According to GGA-PBEsol, Ba2LaSbO6 (R-3, rhombohedral) has an a-axis length of 6.115 Å and a lattice constant c of 14.73 Å.
According to PET-OMAD-S (machine-learned potential), Sr (Im-3m, cubic) has an atomic volume of 51.1 Å³/atom. In experiments on Sr (Fm-3m), the volume is 56.32 Å³/atom (diffraction).